First-principles data

PBEsol gives Cd4Zn3S7 (cadmium zinc sulfide) (space group R3m, No. 160) an electron band mass of 0.14 m_e.

r²SCAN+D3(BJ)-ATM predicts that bismuthinite (Bi2S3) (space group Pnma) has a V/N of 25.2 Å³/atom. Experiment gives it a volume of 25.35 Å³/atom (diffraction).